Simulation summary

an optimally tuned hybrid (PBE-based) run on K3Ag3As2 (R-3m) finished: tuned share of exact exchange at short range = 25.0 %, spread of the Wannier function that it's tuned on = 3.86 Å²
r2SCAN+rVV10 run on BiRhTe (P2_13), (100) surface plane finished: ionization energy = 4.73 eV
HSE06 run on Nd3BiO4Cl4 (Pmm2) finished: volume = 18.7 Å³/atom
HSE06 run on Sr2CuF6 (Cmce) (remark: without scattering by spins) finished: lattice thermal conductivity along a at 300 K by the Boltzmann equation in HSE06 = 2.43 W/(m K), lattice thermal conductivity along b at 300 K by the Boltzmann equation in HSE06 = 2.67 W/(m K), lattice thermal conductivity along c at 300 K by the Boltzmann equation in HSE06 = 2.53 W/(m K), mean lattice thermal conductivity with one isotope of each element at 300 K by the Boltzmann equation in HSE06 = 2.54 W/(m K), lattice thermal conductivity in its best direction at 300 K by the Boltzmann equation in HSE06 = 2.67 W/(m K)
r2SCAN run on Li2Sm2Si3 (Cmcm), (011) surface finished: work function = 3.18 eV
Boltzmann equation in r2SCAN run on Cu2CdSiS4 (Pmn2_1) finished: share of the lattice thermal conductivity that is tunnelling between modes at 300 K by the Boltzmann equation in r2SCAN = 3.34 %, ratio of the best direction's lattice thermal conductivity to the worst's at 300 K by the Boltzmann equation in r2SCAN = 1.30, lattice thermal conductivity in its worst direction at 300 K by the Boltzmann equation in r2SCAN = 3.34 W/(m K), mean width of the phonons, as a share of their frequency, at 300 K by the Boltzmann equation in r2SCAN = 2.96 %, mean lattice thermal conductivity in r2SCAN at 300 K = 4 W/(m K)
HSE06 run on In2GeS (I-42d) finished: lattice thermal conductivity along a at 300 K by the Boltzmann equation in HSE06 = 7.55 W/(m K), lattice thermal conductivity along b at 300 K by the Boltzmann equation in HSE06 = 7.55 W/(m K), lattice thermal conductivity along c at 300 K by the Boltzmann equation in HSE06 = 7.13 W/(m K), free path beyond which half of the heat is carried at 300 K by the Boltzmann equation in HSE06 = 116.2 nm, mean lattice thermal conductivity with one isotope of each element at 300 K by the Boltzmann equation in HSE06 = 7.49 W/(m K), share of the heat-carrying phonons' scattering that is by four-phonon collisions at 300 K by the Boltzmann equation in HSE06 = 18.1 %
r2SCAN run on CaNiSn3 (Cmmm), (110) surface, no spin finished: surface energy = 0.82 J/m2
BSE on r2SCAN run on ZnMoO4 (P2/c), element: O, site: O2 finished: depth of the O K edge's first peak under the conduction band by the Bethe-Salpeter equation = 1.0 eV, linear dichroism of the O K edge = 2.11 Mb
r2SCAN+rVV10 run on HgZn4Se5 (R3m) finished: net magnetic moment = 0.00 μB/atom
r2SCAN+rVV10 run on 1T-SnSe2 finished: lattice thermal conductivity along a at 300 K by the Boltzmann equation in r2SCAN = 9.73 W/(m K), lattice thermal conductivity along b at 300 K by the Boltzmann equation in r2SCAN = 9.73 W/(m K), lattice thermal conductivity along c at 300 K by the Boltzmann equation in r2SCAN = 1.53 W/(m K), free path beyond which half of the heat is carried at 300 K by the Boltzmann equation in r2SCAN = 31.7 nm, mean lattice thermal conductivity with one isotope of each element at 300 K by the Boltzmann equation in r2SCAN = 7.13 W/(m K), share of the heat-carrying phonons' scattering that is by four-phonon collisions at 300 K by the Boltzmann equation in r2SCAN = 5.0 %; vs measured: thermal conductivity = 6.9 W/(m K) (single crystal, in the basal plane, 300 K, laser flash), thermal conductivity = 0.9 W/(m K) (single crystal, along c, 300 K, laser flash)
Boltzmann equation in r2SCAN run on huanzalaite (MgWO4) finished: share of the lattice thermal conductivity that is tunnelling between modes at 300 K by the Boltzmann equation in r2SCAN = 5.00 %, ratio of the best direction's lattice thermal conductivity to the worst's at 300 K by the Boltzmann equation in r2SCAN = 1.94, lattice thermal conductivity in its worst direction at 300 K by the Boltzmann equation in r2SCAN = 5.31 W/(m K), mean width of the phonons, as a share of their frequency, at 300 K by the Boltzmann equation in r2SCAN = 1.60 %, mean lattice thermal conductivity at 300 K by the Boltzmann equation in r2SCAN = 7.48 W/(m K), mean lattice thermal conductivity in r2SCAN at 300 K in grains of 20 nm = 3.5 W/(m K)